K7SrBi2B15O30 (R32): calculated and measured properties

Volume: calculated: DFT-r2SCAN 14.36 Å³/atom | experiment: 14.09 Å³/atom (296 K, diffraction)